First-principles data

[OFR2] InGa2AlP4 (C2/m) (remark: doubtful: it includes the strain energy of another functional's geometry): heat of formation = -0.07 eV atom⁻¹
[DFT-LDA] tetragonal CoZr₂ (I4/mcm): heat of formation = -0.33 eV atom⁻¹ [lab value: formation enthalpy -79.19 kJ/mol (298 K, direct synthesis calorimetry)]
[SevenNet-0 (machine-learned potential)] hexagonal InZnZr₄N₂ (P6̄m2): heat of formation = -1.04 eV atom⁻¹
[hybrid DFT (HSE06)] Nb5Si (Cmmm): heat of formation = -0.26 eV atom⁻¹